compound & symmetry & case & theory & calculated smallest direct gap [eV] & experiment \\
\hline
orthorhombic ordered Cd$_{0.5}$Zn$_{0.5}$Se & Pmc2$_1$ & - & evGW@r2SCAN & 2.210 & Cd0.5Zn0.5Se (alloy, F-43m): band gap 2.1 eV (experimental value quoted from Adachi's 2009 compilation) \\
hafnon (HfSiO$_4$) & - & under biaxial strain of +1.5% in the (001) plane & HSE06 & 7.358 & - \\